Computed values

compound	space group	case	method	remark	calculated band gap [eV]	measured
Cd2 In2 S8 Zn3	F222	(001) biaxial strain, ε = -3.6%	PBEsol+U	-	1.2	-
Ag4 Ge1 S6 Si1	Cm	-	AM05	doubtful: the gap is so narrow that the bands may be crossed or inverted	0.1	-
Cd1 S4 Zn3	R3m	-	DD-r2SCANH	-	3.3	Cd0.25Zn0.75S (alloy, P63mc): band gap 3.2 eV (film, optical absorption)
Ac1 Cu1 O6 Te1	P312	sheared by +2.4% between the [11$\bar{2}$0] and [0001] axes	PBEsol0	-	3.2	-
Al1 Ga1 N3 Sc1	P3m1	ε_[1$\bar{1}$00] = -0.5%, uniaxial	M06-SX	-	2.9	-
Hf2 N2 S1	P$\bar{3}$m1	under 4 GPa	MS2	-	1.1	-
Al2BP2As	P3m1	-1.5% biaxial strain in the (10-10) plane, other dimensions held	HSEsol	-	1.6	-
AgInTeSe	P1	-	HSE	-	0.0	-
Ag1 Au3 Bi2	I4/mmm	-	r²SCAN	-	0.0	-
aluminium orthovanadate (AlVO$_{4}$)	F$\bar{4}$3m	-	rSCAN	-	4.0	-
MgLaAgSi2	I-4m2	-	HSE12+SOC	-	0.0	-
Hg2 Mg1 Te3	Imm2	under 4 GPa	HSE	-	1.2	-
Ba1 Pb2 Sn1 Te4	P4/mmm	-	GW (G0W0@r2SCAN)	-	0.7	-
Pt3 S1 Se2 Te3	P3m1	-	HSEsol+SOC	-	0.0	-
Au3 In1	I4/mmm	-	HSE	-	0.0	-
Cd1 Pb3 S1 Te3	Amm2	-	PBEsol0	-	1.7	-